ordered Cd0.5Hg0.5Te [P-4m2, no. 115], superlattice, 3/3 stacking by PET-MAD-S 1.6 (machine-learned potential) -> lattice thermal conductivity (κxx + κyy + κzz)/3 at room temperature 1.250 W/mK, 300 K lattice thermal conductivity (LTC) transverse to the c axis 1.265 W/mK, lattice thermal conductivity κL along c at room temperature 1.221 W/mK, mean phonon thermal conductivity κph at room temperature, excluding phonon-isotope scattering 1.255 W/mK
ordered KMgAs0.5P0.5 [P4mm, no. 99], superlattice, 1/1 stacking by PET-OMAD-S (machine-learned potential) -> lattice thermal conductivity (κxx + κyy + κzz)/3 at room temperature 2.778 W/mK, 300 K lattice thermal conductivity (LTC) transverse to the c axis 3.534 W/mK, lattice thermal conductivity κL along c at room temperature 1.264 W/mK, mean phonon thermal conductivity κph at room temperature, excluding phonon-isotope scattering 2.812 W/mK
GaBNP [P3m1, no. 156], -2.4% equibiaxial strain in (0001) by PET-OMat-S (machine-learned potential) -> lattice thermal conductivity (κxx + κyy + κzz)/3 at room temperature 138.7 W/mK, 300 K lattice thermal conductivity (LTC) transverse to the c axis 167.1 W/mK, lattice thermal conductivity κL along c at room temperature 81.85 W/mK, mean phonon thermal conductivity κph at room temperature, excluding phonon-isotope scattering 149.0 W/mK
ordered CdS0.25Te0.75 [P3m1, no. 156] by PET-MAD-S 1.6 (machine-learned potential) -> lattice thermal conductivity (κxx + κyy + κzz)/3 at room temperature 2.694 W/mK, 300 K lattice thermal conductivity (LTC) transverse to the c axis 2.731 W/mK, lattice thermal conductivity κL along c at room temperature 2.619 W/mK, mean phonon thermal conductivity κph at room temperature, excluding phonon-isotope scattering 2.721 W/mK
Ga3AlN3As [R3m, no. 160] by PET-OMat-S (machine-learned potential) -> lattice thermal conductivity (κxx + κyy + κzz)/3 at room temperature 24.60 W/mK, 300 K lattice thermal conductivity (LTC) transverse to the c axis 24.17 W/mK, lattice thermal conductivity κL along c at room temperature 25.48 W/mK, mean phonon thermal conductivity κph at room temperature, excluding phonon-isotope scattering 25.09 W/mK
Li2HfN2 [P-3m1, no. 164] by r2SCAN meta-GGA -> lattice thermal conductivity (κxx + κyy + κzz)/3 at room temperature 14.90 W/mK, 300 K lattice thermal conductivity (LTC) transverse to the c axis 18.50 W/mK, lattice thermal conductivity κL along c at room temperature 7.682 W/mK, mean phonon thermal conductivity κph at room temperature, excluding phonon-isotope scattering 15.10 W/mK
ordered Mg0.4Zn0.6O [I4/mmm, no. 139] by PET-OMAD-S+D3(BJ) (machine-learned potential) -> lattice thermal conductivity (κxx + κyy + κzz)/3 at room temperature 12.40 W/mK, 300 K lattice thermal conductivity (LTC) transverse to the c axis 13.53 W/mK, mean phonon thermal conductivity κph at room temperature, excluding phonon-isotope scattering 12.63 W/mK
ordered Zn0.25Cd0.75Se [P-43m, no. 215] by r2SCAN meta-GGA -> lattice thermal conductivity (κxx + κyy + κzz)/3 at room temperature 5.729 W/mK, mean phonon thermal conductivity κph at room temperature, excluding phonon-isotope scattering 5.847 W/mK
BeZn2Se3 [P3m1, no. 156] by PET-OMat-S (machine-learned potential) -> lattice thermal conductivity (κxx + κyy + κzz)/3 at room temperature 14.25 W/mK, 300 K lattice thermal conductivity (LTC) transverse to the c axis 15.12 W/mK, lattice thermal conductivity κL along c at room temperature 12.52 W/mK, mean phonon thermal conductivity κph at room temperature, excluding phonon-isotope scattering 15.02 W/mK
In3PBi2 [P3m1, no. 156] by r2SCAN meta-GGA (remark: doubtful; metallic, and in good metals electrons carry most of the heat; the lattice part leaves out scattering by electrons, so may be too high) -> lattice thermal conductivity (κxx + κyy + κzz)/3 at room temperature 3.099 W/mK, 300 K lattice thermal conductivity (LTC) transverse to the c axis 3.210 W/mK, lattice thermal conductivity κL along c at room temperature 2.878 W/mK, mean phonon thermal conductivity κph at room temperature, excluding phonon-isotope scattering 3.101 W/mK
SiGeO4 [Pnc2] by PET-MAD-S 1.6 (machine-learned potential) -> lattice thermal conductivity (κxx + κyy + κzz)/3 at room temperature 27.18 W/mK, mean phonon thermal conductivity κph at room temperature, excluding phonon-isotope scattering 28.24 W/mK
delafossite silver aluminium oxide [R-3m, no. 166], at 6 GPa by PET-OMat-S (machine-learned potential) -> lattice thermal conductivity (κxx + κyy + κzz)/3 at room temperature 47.24 W/mK, 300 K lattice thermal conductivity (LTC) transverse to the c axis 50.94 W/mK, lattice thermal conductivity κL along c at room temperature 39.84 W/mK, mean phonon thermal conductivity κph at room temperature, excluding phonon-isotope scattering 47.93 W/mK
CsInO2 [R3m, no. 160] by DFT (PBEsol) (remark: doubtful: two programs disagree under PBEsol) -> lattice thermal conductivity (κxx + κyy + κzz)/3 at room temperature 6.346 W/mK, lattice thermal conductivity κL along c at room temperature 4.278 W/mK, mean phonon thermal conductivity κph at room temperature, excluding phonon-isotope scattering 6.348 W/mK
chalcostibite CuSbS2 [Pnma], +3% uniaxial strain along [100] by PET-MAD-S 1.6 (machine-learned potential) -> lattice thermal conductivity (κxx + κyy + κzz)/3 at room temperature 2.595 W/mK, mean phonon thermal conductivity κph at room temperature, excluding phonon-isotope scattering 2.602 W/mK; vs expt.: unstrained CuSbS2 (Pnma): thermal conductivity = 1.5 W/(m K) (300 K)
Cd6TeSe5 [P31m, no. 157] by r2SCAN meta-GGA -> lattice thermal conductivity (κxx + κyy + κzz)/3 at room temperature 4.905 W/mK, 300 K lattice thermal conductivity (LTC) transverse to the c axis 4.797 W/mK, lattice thermal conductivity κL along c at room temperature 5.123 W/mK, mean phonon thermal conductivity κph at room temperature, excluding phonon-isotope scattering 4.967 W/mK
Al3PAs2 [P3m1, no. 156], at 1.5 GPa by PET-OMAD-S (machine-learned potential) -> lattice thermal conductivity (κxx + κyy + κzz)/3 at room temperature 42.48 W/mK, 300 K lattice thermal conductivity (LTC) transverse to the c axis 46.69 W/mK, lattice thermal conductivity κL along c at room temperature 34.06 W/mK, mean phonon thermal conductivity κph at room temperature, excluding phonon-isotope scattering 42.48 W/mK